| Crystal | Space group | Case | Theory | Remark | Result | measured |
|---|---|---|---|---|---|---|
| hexagonal TaMoO4 | P-6m2 | gallium substitutional on molybdenum, 1-in-4 replacement | PET-OMAD-S (machine-learned potential) | doubtful: it includes the strain energy of another functional's geometry | substitution energy 3.89 eV | - |
| ZrPtSe2Te2 | Pm | sheet, 1 layer | PBE+D3(BJ) | doubtful | electron affinity 4.60 eV | - |
| α-germanium monotelluride | R3m | (11-20) face, 6.3 Å thick layer | LDA | doubtful: it includes the strain energy of another functional's geometry | surface energy 0.54 J/m² | - |
| rhombohedral NiO8ICl | R3 | ultrathin sheet, 2-layer stack | LDA | - | largest spin moment on one atom 1.529 μB | - |
| tetragonal RuNi | P4/mmm | - | r2SCAN+rVV10 | - | density of states within about 0.2 eV of the Fermi level 1.216 states/eV per atom; mean Fermi velocity 4.097 10⁵ m/s | - |
| MgTe (magnesium telluride) | - | (001)-cut slab, around 12 Å in thickness | LDA | - | calculated smallest direct gap 0.937 eV | - |
| monoclinic BiBr3 (bismuth tribromide) | C2/m | ultrathin sheet, 2-layer stack | PBE+D4 | - | electron affinity 4.23 eV | - |
| MgZnTe2 | P3m1 | - | PBEsol | - | calculated smallest direct gap 1.259 eV | - |
| Ti4Ta2NbMoC8 | Pm | - | PET-OMAD-S (machine-learned potential) | - | formation energy -0.74 eV per atom | - |
| trigonal NbWSSe3 | P3m1 | - | PBE+D3(BJ) | - | lattice constant a 3.311 Å; lattice constant c 12.52 Å | - |
| La2PtAu | Amm2 | (010) surface, 3.9 Å film | PBEsol | - | surface energy 1.00 J/m² | - |
| GaAl3O6 | R3 | Pb substituting for Ga, 1 in 4 | PBE | - | calculated gap between filled and empty levels 0.044 eV | - |
| GaTa4Se8 | F-43m | (001) surface, 15.5 Å film | r2SCAN | - | work function 4.70 eV | - |
| trigonal MoSi4C5 | P3m1 | antimony substitutional on silicon (site 4 of 4), 1-in-16 replacement | revTPSS | doubtful: it includes the strain energy of another functional's geometry | substitution energy 2.97 eV | - |
| ScCu2N2Cl | P-6m2 | Zr substituting for Sc, 1 in 4 | vdW-DF-cx | doubtful: it includes the strain energy of another functional's geometry | substitution energy -0.49 eV | - |
| Li3Sc | Pm-3m | - | PBEsol | - | bulk modulus 23 GPa | - |
| trigonal Ni2Cu | P-3m1 | (11-20) face, 3.8 Å thick layer | LDA | - | work function 4.39 eV | - |
| orthorhombic HInO2 | Pmn21 | (1 0 0) face, 16.7 Å thick layer | HSE06@PBE | - | calculated smallest direct gap 3.128 eV | HInO2 (Pmn21): optical gap = 3.7 eV (at an unstated temperature, by diffuse reflectance, on a powder) |
| SnMoS4 | - | tantalum substitutional on molybdenum in a sheet, 25% Ta doping | SCAN | - | density of states within about 0.4 eV of the Fermi level 0.340 states/eV per atom | - |
| ThMn12-type Be12Ti | - | neutral titanium monovacancy, 52-atom supercell, Be-rich conditions | SevenNet-0 (machine-learned potential) | - | formation energy 1.31 eV | - |
| ZrTiO4 | P21 | (001) surface, 10.3 Å film | PBEsol | - | electron affinity 1.72 eV | - |
| rhombohedral Co3PdSi4 | R3 | aluminum substitutional on cobalt, 1-in-12 replacement | PBE | - | density of states within about 0.4 eV of the Fermi level 0.389 states/eV per atom | - |
| hexagonal WS2 (tungsten disulphide) | P63/mmc | ultrathin sheet, 1 ML | MACE-MPA-0 (machine-learned potential) | doubtful: it includes the strain energy of another functional's geometry | formation energy -0.83 eV per atom | - |
| LaTiGe2 | Cmcm | (001) surface, 8.3 Å film | LDA | - | density of states within about 0.2 eV of the Fermi level 1.080 states/eV per atom | - |
| InGaNAs | - | (11-20)-cut slab, slab thickness of about 7 Å, surface indexed in the ordered cell | PBE | - | lattice constant a 6.431 Å; lattice constant b 6.952 Å; mean distance to the nearest neighbour 2.175 Å; height between the outermost atoms 6.958 Å | - |
| Mg3ZnSi2O8 | P-3m1 | - | PBEsol+D3(BJ) | doubtful | hole mass (harmonic mean over directions) 1.898 m_e | - |
| trigonal Hf3S5Se | P3m1 | neutral sulfur monovacancy (site 2 of 5), 36-site supercell, all Δμ = 0 relative to the elemental phases | MACE-MPA-0+D3(BJ) (machine-learned potential) | - | formation energy 3.84 eV | - |
| AuLiZn2 | Fm-3m | neutral Au-on-Zn antisite, 32-atom cell, from the pure elements | PET-MAD-S 1.6 (machine-learned potential) | - | formation energy 0.13 eV | - |
| hexagonal TiCo6Ge6 | P6/mmm | - | rSCAN | - | density of states within about 0.4 eV of the Fermi level 0.617 states/eV per atom | - |
| orthorhombic ordered Hf0.5Ti0.5Si | Pmc21 | - | RPBE | - | density of states within about 0.2 eV of the Fermi level 0.285 states/eV per atom | - |
| FeB-type titanium monosilicide | - | (1 0 0) face, 6.5 Å thick layer | r2SCAN | - | ionization energy 2.95 eV | - |
| α-gallia | R-3c | (0001) face, 9.0 Å thick layer | PBEsol | - | ionization energy 6.97 eV | - |